First-principles data

## ordered GeSe0.5S0.5, nanosheet
HSE06@PBE results
computed energy band gap: 1.88 eV

## ZnSe, (110) film, about 8 Å thick
PBE0@PBE results
CBM depth below vacuum: 3.14 eV

## (100)-oriented intermetallic MnFeNi surface in I4mm, No. 107, d_slab = 6.1 Å
PBEsol results
remark: doubtful
work function: 4.26 eV

## 2H-tin disulfide, nanosheet, 3-layer stack
rVV10 results
E_vac − E_VBM: 6.78 eV
observed: SnS2 (P-3m1): ionisation energy = 6.44 eV (single crystal, 300 K, slight surface contamination, possible band bending, XPS)

## ordered BeSe0.75S0.25 in P-43m, No. 215
PBEsol results
static dielectric constant ε_0: 7.7

## ordered In0.25Ga0.75Se0.5S0.5 in P3m1, No. 156, neutral S antisite on the Se site (site 1 of 2), supercell size: 32 atoms
r²SCAN+D3(BJ) results
computed largest eigenvalue gap in the neighborhood of the Fermi level: 1.478 eV
computed occupied-unoccupied gap: 1.478 eV

## hafnium titanium carbide HfTi2C3 in P-3m1, No. 164
PBE results
lowest q = 0 optical phonon frequency ν_opt (minus sign if imaginary): 160.4 1/cm

## rhombohedral BiFeO3 in R3c, neutral Bi vacancy, 30-atom cell, from the pure elements
r²SCAN results
remark: doubtful: it includes the strain energy of another functional's geometry
formation enthalpy: 5.67 eV

## cobalt manganese phosphide CoMnP in Pnma, No. 62
PBE results
DOS within ~0.4 eV of E_F: 0.493 states/eV per atom
spin polarization near E_F: -20.83 %
largest single-site spin moment (m_max): 2.738 μ_B

## titanium tin sulfide TiSn2S6 in P-3m1, No. 164, Sb-on-Ti substitution, 1 in every 4 substituted
PBE+D3(BJ) results
energy of substitution: 3.12 eV

## Zr2Ge2PCl in P4mm, neutral Cl-on-P antisite, 24-atom cell
LDA results
remark: doubtful
DOS within ~0.4 eV of E_F: 0.354 states/eV per atom

## ordered CdSe0.5Te0.5 in P3m1, No. 156
HSEsol results
computed lowest direct bandgap: 1.036 eV

## HfSi4C5 in I-4
r²SCANh results
computed lowest direct bandgap: 2.802 eV

## intermetallic NiAgIn3 in P3m1, No. 156
PBE results
compression modulus: 66 GPa

## GaAlNP in P3m1, No. 156
SevenNet-0 (machine-learned potential) results
compression modulus: 89 GPa

## MoAlB MAB phase in Cmcm
r²SCAN results
unit-cell parameter a: 3.203 Å
length of lattice vector b: 13.98 Å
lattice parameter c: 3.098 Å
observed: a = 3.212, b = 13.985, c = 3.102 Å (diffraction, on the paper's own axes)

## intermetallic PtNi2Cu2Al5 in P3m1, No. 156
PBE results
computed energy band gap: 0.00 eV

## ordered Ga0.8Al0.2P0.2As0.8 in P1, No. 1, neutral As vacancy (site 1 of 4), supercell size: 30 atoms, reference: pure elements
PW91 results
remark: doubtful: it includes the strain energy of another functional's geometry
formation enthalpy: 3.61 eV

## Bi4Sb4SeS3Te8, sheet
PBEsol results
remark: doubtful: the cell and its end members may not have kept one structure
ΔE_mix vs. isostructural 2D BiSbSeTe2 and 2D BiSbSTe2: -0.080 meV/atom

## Bi3Se4 in R-3m
PBE+D3(BJ) results
ΔH_f: -0.33 eV atom⁻¹
observed: formation enthalpy = -204.5 kJ/mol (powder, 298 K, EMF of concentration cells)

## HAlS2, nanosheet
PBEsol results
separation of the outermost nuclei along the surface normal: 5.932 Å
unit-cell parameter a: 3.444 Å
length of lattice vector b: 4.834 Å
mean nearest-neighbour (NN) separation for sulfur: 1.888 Å

## hafnium tin sulfide HfSnS4 in P3m1, No. 156, neutral S vacancy (site 1 of 4), supercell size: 24 atoms, reference: pure elements
rev-vdW-DF2 results
formation enthalpy: 1.69 eV

## (001)-oriented B1 barium selenide surface, d_slab = 6.6 Å
TPSS results
remark: doubtful: it includes the strain energy of another functional's geometry
surface energy per unit area: 0.25 J/m2

## ordered Ba0.25Sr0.75Cl2 in Pm-3m, No. 221
LDA results
volume per atom: 27.4 Å³ per atom